1. MgFeF4 in Cmmm: PET-OMat-S (machine-learned potential) B0 93 GPa
2. AgReO4 in I41/a: SevenNet-l3i5 (machine-learned potential) B0 25 GPa [experiment: bulk modulus = 31 GPa]
3. TaTi2RuO8 in Pmmm: PET-OMat-S (machine-learned potential) B0 215 GPa
4. diamond (C): DFT (PBE) B0 435 GPa [experiment: bulk modulus = 442 GPa (diamond, ultrasonic measurement)]
5. wurtzite CuCl in P63mc: PBE+D3(BJ) B0 57 GPa [experiment: CuCl (sphalerite, F-43m): bulk modulus = 39.3 GPa]
6. Ag5CuSn2 in Pmm2: PET-MAD-S 1.6 (machine-learned potential) B0 83 GPa
7. Heusler AuAgZn2: vdW-DF-cx B0 126 GPa
8. In3PAs2 in Imm2: PET-OMat-S (machine-learned potential) B0 51 GPa
9. YAl2N3 in P-3m1: PET-MAD-S 1.6 (machine-learned potential) B0 208 GPa
10. Cd2SeTe in P3m1: PET-OMAD-S (machine-learned potential) B0 44 GPa
11. In5GaSe5S in P3m1: SevenNet-l3i5+D3(BJ) (machine-learned potential) B0 30 GPa
12. MnP-type CrP: DFT (PBEsol) B0 221 GPa